DFT results

Within r2SCAN meta-GGA, GaAl5 (No. 187) is found to have a formation energy of 0.06 eV/atom. Within GGA-PBEsol, Cd2Y6Ga3Si (No. 107) is found to have an electronic density of states near the Fermi level (within about 0.4 eV) of 0.598 states/eV per atom, a GH of 28.36 GPa, a VRH Young's modulus of 74.92 GPa, a C11 of 118.8 GPa, a C12 of 26.88 GPa and a C13 of 62.29 GPa. Within HISS, B2 NiMn (No. 221) is found to have a volume of 13.0 A^3/atom. As measured, it has a volume of 13.23 Å³/atom (diffraction). ordered Sc0.75In0.25N (No. 65) (+4.5% isotropic strain within the (001) plane) was studied in r2SCAN meta-GGA, where its calculated smallest valence-to-conduction band gap at the same k-point equals 0.915 eV. Within HSE12, Zr3N2 (No. 167) is found to have an electronic density of states near the Fermi level (within about 0.2 eV) of 0.295 states/eV per atom. HfV2CN2 (No. 107) was studied in r2SCAN meta-GGA, where its ρ0 × λ (∥ c) equals 144.5 10⁻¹⁶ Ω m². MgZnO2 (I41/amd) (-2.25% biaxial strain in the (001) plane, other dimensions held) was studied in PET-MAD-S 1.6+D3(BJ) (machine-learned potential), where its E_strain equals 12.84 meV per atom and its mean in-plane stress σ∥ (positive = tensile) equals -10.37 GPa. RbGaBr3 (No. 12) was studied in HSE06 hybrid DFT, where its calculated smallest valence-to-conduction band gap at the same k-point equals 4.116 eV. Within r2SCAN meta-GGA, Sc2AlN3 (No. 47) is found to have a calculated E_gap of 0.80 eV. HfZr2S6 (No. 162) was studied in HSE06+D3, where its volume equals 23.0 A^3/atom. InGa2BP4 (No. 160) (+0.5% isotropic strain within the (0001) plane) was studied in r2SCAN meta-GGA, where its volume equals 19.6 A^3/atom. MgTaPt2 (No. 123) was studied in GGA-PBEsol, where its volume equals 15.7 A^3/atom. Rb4HCl2Br (P2/m) (+0.5% uniaxial strain along [100]) was studied in HSE06 hybrid DFT, where its volume equals 36.8 A^3/atom. Al4SeS3H4 (No. 1) was studied in r2SCAN+D3(BJ), where its density ρ equals 2.039 g/cm^3, its mean nearest-neighbour distance equals 1.797 Å, its lattice parameter a equals 3.604 Å, its lattice parameter b equals 6.235 Å, its mean nearest-neighbour (NN) distance of selenium for a coordination number of 3 equals 2.418 Å and its mean nearest-neighbour (NN) distance of sulfur for a coordination number of 3 equals 2.314 Å. Ba4SbICl4 (No. 8) (under uniaxial strain of +0.5% in the [010] direction) was studied in HSE06 hybrid DFT, where its calculated E_gap equals 2.29 eV. MgRhZn (No. 74) was studied in GGA-PBEsol, where its electronic density of states near the Fermi level (within about 0.2 eV) equals 0.413 states/eV per atom, its GH equals 58.05 GPa, its VRH Young's modulus equals 150.4 GPa, its free-carrier plasma energy averaged over all directions equals 5.240 eV, its direction-averaged ρλ equals 12.02 10⁻¹⁶ Ω m² and its Poisson's ratio (Voigt–Reuss–Hill average) equals 0.295. Ba2LaRuO6 (No. 148) (under uniaxial strain of +1% in the [0001] direction) was studied in r2SCAN meta-GGA (remark: not the ground state; without LO-TO splitting), where its highest Γ-point phonon frequency equals 739 cm⁻¹. Within DFT-LDA, Cu2ZnSiSe2Te2 (No. 5) is found to have a volume of 22.9 A^3/atom. Within DFT-LDA, ordered AlAs0.75Sb0.25 (No. 160) is found to have a formation energy of -0.40 eV/atom. Within MS-B86bl, CdO (No. 225) (+1.2% isotropic strain within the (001) plane) is found to have a volume of 13.7 A^3/atom. As measured, unstrained CdO (Fm-3m) has a volume of 12.95 Å³/atom (diffraction). Y2InAlN4 (No. 156) was studied in PET-OMAD-S (machine-learned potential), where its C44 equals 25.22 GPa, its Poisson's ratio (Voigt–Reuss–Hill average) equals 0.388, its longitudinal wave speed cL in a polycrystal equals 5.697 km s⁻¹, its aggregate shear-wave velocity VS equals 2.435 km s⁻¹ and its θD from the mean sound velocity equals 329.3 K. YRu2P2 (I4/mmm) was studied in r2SCAN-L, where its volume equals 15.7 A^3/atom. Within WC, Y3Zr (No. 221) is found to have an electronic density of states near the Fermi level (within about 0.2 eV) of 1.464 states/eV per atom and an average band velocity magnitude at EF of 2.748 10⁵ m/s. Within MS0, Ru3Sn2Si (Cmmm) is found to have an electronic density of states near the Fermi level (within about 0.2 eV) of 0.258 states/eV per atom. Cs2KRhCl6 (Fm-3m) was studied in GGA-PBEsol, where its lowest zone-center optical phonon frequency (negative if imaginary) equals 21.72 cm⁻¹, its average ε∞ equals 3.213, its direction-averaged n(0) equals 1.792 and its extraordinary minus ordinary refractive index equals 0.000. Within MACE-MPA-0 (machine-learned potential), Zr4TiGa (P4/mmm) (remark: doubtful: it relaxed to a cell whose proportions differ from the given one's by over 8%) is found to have a volume of 20.9 A^3/atom. Within r2SCAN meta-GGA, MgPb3Sn2Te6 (No. 156) is found to have a calculated E_gap of 0.63 eV. Within r2SCAN meta-GGA, Mo6B3C (No. 38) is found to have a lattice parameter a of 3.130 Å, a lattice parameter b of 8.427 Å, a c lattice constant of 8.513 Å, a density ρ of 9.172 g/cm^3, a mean nearest-neighbour distance of 2.189 Å and a distance from C to its farthest first-shell neighbor of 2.420 Å. FeCo5 (No. 189) was studied in GGA-PBEsol, where its formation energy equals 0.03 eV/atom. Within CAM-B3LYP, KLuSe2 (No. 164) is found to have a calculated E_gap of 5.75 eV. Ru3Sb2 (No. 164) was studied in GGA-PBEsol, where its K0 equals 184 GPa. Within v2-sregTM, Zr5Zn (No. 189) is found to have an electronic density of states near the Fermi level (within about 0.2 eV) of 0.949 states/eV per atom.